Calculated properties

[r2SCAN+U] Mg₃Ni₃MnO₈ in R3̄m: calculated band gap = 2.32 eV
[DFT (r2SCAN)] BaTl in I4/mmm: calculated band gap = 0.00 eV
[DFT (r2SCAN)] layered Li2MnO3 in C2/m: calculated band gap = 2.76 eV; vs observed: optical gap = 2.03 eV (roughly, at an unstated temperature, from the optical absorption edge)
[DFT-PBE] Li6NH3 in C2/c: calculated band gap = 1.73 eV
[hybrid DFT (HSE06)] K₂Ag₃Au₃Se₄ in P3̄m1: calculated band gap = 2.25 eV
[DFT-PBE] ZrTiBi in I4/mmm: calculated band gap = 0.00 eV
[r2SCAN+U] Mn₄VO₅ in C2/m: calculated band gap = 0.96 eV
[DFT-PBE] Tm3Pd4Ge4 in Immm (remark: 4f levels left out): calculated band gap = 0.00 eV
[DFT (r2SCAN)] TaNi₄P₂ in P4₂/mnm: calculated band gap = 0.00 eV
[hybrid DFT (HSE06)] LiYb₂Cl₅ in C2/c: calculated band gap = 3.79 eV
[hybrid DFT (HSE06)] Ag₂Zr₅Se₁₁ in C2/m: calculated band gap = 0.98 eV
[hybrid DFT (HSE06)] MgTiOsSn in F4̄3m: calculated band gap = 1.20 eV